DFT results

| Crystal | Symmetry | System | Functional | Volume per atom [Å3/atom] | experiment |
|---|---|---|---|---|---|
| Li2FeO4 | I-42d | - | r²SCAN+U | 11 | - |
| Ni3In4Ga3 | Im-3m | - | r2SCAN | 18 | - |
| monoclinic TaS4I | P2/m | - | r²SCAN+rVV10 | 27 | - |
| trigonal Ni3Si5B | P3m1 | - | PBE | 12 | - |
| orthorhombic Y-Mn-Co compound Y2MnCo2 | Immm | - | r2SCAN | 19 | - |
| TaMo4Sb2 | I4/mmm | no spin | r2SCAN | 19 | - |
| triclinic CdCrO3(SO4) | P-1 | - | r2SCAN | 16 | - |
| CrSbSe | P213 | - | PBE | 22 | - |
| rhombohedral europium scandium oxide (EuScO3) | R3c | - | r2SCAN | 13 | EuScO3 (Pnma): volume = 12.59 Å³/atom (diffraction) |
| LaMgSnI | P-3m1 | - | r²SCAN+rVV10 | 35 | - |
| rock-salt AgCl | Fm-3m | - | r2SCAN | 21 | volume = 21.33 Å³/atom (diffraction) |
| hexagonal hafnium tantalum boride (HfTa2B6) | P6/mmm | - | PBE | 9 | - |